compound, symmetry, case, experimental value, functional, remark, computed band gap [eV]
TaCoCu4, F-43m, -, -, HSE06, -, 0.00
MgLaCu2P2, P-3m1, -, -, HSEsol, -, 0.00
NbO4Sr2, "I4/mmm, tetragonal", cell parameters taken from Ba2NbO4, -, PBEsol, -, 0.00
Al5CoNbTi, "P4/mmm, tetragonal", -, -, HSE06, -, 0.00
La3YS4, Cmmm, -, -, HSE06, -, 0.00
MgCdZnSe3, Imm2, -, -, PBEsol, -, 1.24
PtS2Se2Zr, "Pm, monoclinic", -, -, HSE06+D3(BJ), -, 0.94
YSi2, I4/mmm, -, "YSi2 (phase not stated): band gap 0 eV (metallic, no gap)", PBEsol, -, 0.00
Cu3Ti, "Pmmn, orthorhombic", -, -, HSE12, -, 0.00
Ba3OS4Si, "R3m, rhombohedral", cell parameters taken from Ba3GeS4O, -, HSE06, -, 3.94
CsGaTe2, "C2/c, monoclinic", cell parameters taken from CsGaSe2, -, HSE06, -, 1.91
MgScAg2, Fm-3m, on the lattice of MgScCu2, -, HSEsol, -, 0.00
CuPSe, "Pnma, orthorhombic", -, -, PBEsol, -, 0.00
AuBa2Cu2, "R-3m, rhombohedral", cell parameters taken from Ba2RhCu2, -, r2SCAN, -, 0.00
Ga2AlSb2As, Imm2, -, -, evGW0@r2SCAN, -, 1.44
Nb7Ta2, "C2/m, monoclinic", -1% biaxial strain parallel to (100), -, HSE06, -, 0.00
InAlAsSb, Pmm2, -, -, M06-SX, -, 0.89
Ca2MgSe3, Immm, -, -, GW (G0W0 from r2SCAN), -, 4.01
AlBPSb, "R3m, rhombohedral", -, -, M06-SX, -, 1.24
Ca3FeCu2O6, C2/m, -, -, HSE12s, doubtful, 1.35
Nb2PtS4Se2, "P3m1, trigonal", -, -, rVV10, -, 0.00
CaBa3, Fm-3m, -, -, HSE06, -, 0.00
zircon-type LuO4P, "I4_1/amd, tetragonal", -, optical gap 8.6 eV (host exciton creation energy), HSE06, -, 8.03
CdHg2Se6Zn3, "Pmm2, orthorhombic", -, -, HSE06, -, 1.18
AuNa2O4P, "I-42m, tetragonal", -, -, vdW-DF3-opt1, -, 0.45
AlBa2O6Ta, "Fm-3m, cubic", uniaxial strain ∥ [001]: +1.5%, -, AK13, -, 4.10
beta-W, -, +0.75% biaxial strain parallel to (001), "unstrained W (β, Pm-3n): band gap 0 eV (a metal, no gap)", HSE06, -, 0.00
YNiNS, R-3m, -, -, rVV10, -, 0.00
Al2GaP2Sb, "P3m1, trigonal", -, -, HSE06, -, 0.80
HfN3Sc2, "I4/mmm, tetragonal", -, -, LDA, -, 0.00
delafossite AgAlO2, "R-3m, rhombohedral", [0001]–[11-20] shear strain: +3%, "unstrained AgAlO2 (3-layer polytype, R-3m): band gap 3.2 eV (powder, diffuse reflectance)", PBEsol, -, 1.49
O9PbSr3Ti2, "P-3m1, trigonal", -, -, CAM-B3LYP, -, 6.99